At the r2SCAN meta-GGA level, Ag2B2SeS3 in P1 shows a V/N of 20.3 A^3/atom.
According to GFN1-xTB (tight binding), ordered Sn0.125Ge0.125Si0.75 in P-42m (biaxially strained by -1.2% in the (001) plane) has a V/N of 23.0 A^3/atom.
Measurements on unstrained LaAlO3 (R-3c) find a volume of 10.85 Å³/atom (diffraction). According to DFT (PBEsol), rhombohedral lanthanum aluminate in R-3c (uniaxial strain ε = -0.8% along [0001]) has a V/N of 10.7 A^3/atom.
At the GFN1-xTB (tight binding) level, Ga3P2As in P3m1 (biaxially strained by -0.75% in the (0001) plane) shows a V/N of 22.7 A^3/atom.
At the HSE06 hybrid DFT level, Hf2TaN3 in C2/m shows a V/N of 11.2 A^3/atom.
According to SevenNet-l3i5 (machine-learned potential), Sn6S5Se in C2/m has a V/N of 25.4 A^3/atom.
At the PET-OMAD-S (machine-learned potential) level, Li3TaSe3S in Cm shows a V/N of 23.7 A^3/atom.
At the r2SCAN+SOC level, MgSnPbTe3 in Imm2 shows a V/N of 31.4 A^3/atom.
According to SevenNet-0 (machine-learned potential), SrMgIn2 in Fm-3m has a V/N of 28.5 A^3/atom.
At the DFT (PBEsol) level, Cu2ZnGeTe4 in I-4 (biaxially strained by +0.5% in the (110) plane) shows a V/N of 26.7 A^3/atom.
According to SevenNet-0 (machine-learned potential), YWF6 in Fm-3m has a V/N of 19.9 A^3/atom.
At the r2SCAN+rVV10+SOC level, Cd2SbAsS4Br2 in Cm shows a V/N of 24.0 A^3/atom.